Simulation summary

Task: estimate the LDA result for the (11-20) surface of L11 PtCu (R-3m) (5.5 Å film) (remark: doubtful).
Answer: DOS within ~0.2 eV of E_F 0.718 states/eV per atom

Q: What does PBE+D3(BJ) give for a sheet of ZrSnTe4 (P2/m) (2 layers) (remark: doubtful)?
A: The DOS within ~0.2 eV of E_F is 0.350 states/eV per atom.

Task: estimate the PBE result for a sheet of PbTiTe3 (R3m) (1 layer).
Answer: DOS within ~0.2 eV of E_F 0.528 states/eV per atom

Task: estimate the LDA result for C40 tantalum disilicide(0001) (6.6 Å film).
Answer: DOS within ~0.2 eV of E_F 0.832 states/eV per atom

Q: What does rev-vdW-DF2 give for LaPd2Sb2(100) (P4/nmm) (4.6 Å film)?
A: The DOS within ~0.2 eV of E_F is 0.581 states/eV per atom.

Q: What does r2SCAN give for Co (cobalt) (Fm-3m)?
A: The DOS within ~0.2 eV of E_F is 0.643 states/eV per atom, the average electron speed at the Fermi level is 5.485 10⁵ m/s, the spin polarisation near the Fermi level is -59.82 % and the max. atomic spin moment m_s is 1.969 μB.
As measured, Co (cubic close-packed (fcc), nanocrystalline, Fm-3m) has an ordered moment of 1.8 μB (film, 21.6 nm, for Co, 300 K, SQUID magnetometry).

Q: What does PBEsol give for TiW(010) (Cmmm) (11.4 Å film)?
A: The DOS within ~0.2 eV of E_F is 1.437 states/eV per atom.

Task: estimate the PBE result for GeNiSi(110) (F-43m) (5.9 Å film).
Answer: DOS within ~0.2 eV of E_F 0.565 states/eV per atom

Q: What does PBE give for VWMoSi6(100) (Fmm2) (9.0 Å film)?
A: The DOS within ~0.2 eV of E_F is 0.686 states/eV per atom.

Q: What does PBEsol give for corundum-type titanium(III) oxide (remark: doubtful)?
A: The DOS within ~0.2 eV of E_F is 0.404 states/eV per atom.

Q: What does PBE give for TiMoN2 (P-6m2)?
A: The DOS within ~0.2 eV of E_F is 0.340 states/eV per atom, the average electron speed at the Fermi level is 2.038 10⁵ m/s, the G_H is 212.1 GPa, the polycrystalline Young's modulus (Hill) is 517.6 GPa, the second-order elastic constant C11 is 577.4 GPa and the second-order elastic constant C12 is 188.1 GPa.

Task: estimate the vdW-DF-cx result for IrCuAl4(100) (I422) (9.1 Å film).
Answer: DOS within ~0.2 eV of E_F 0.377 states/eV per atom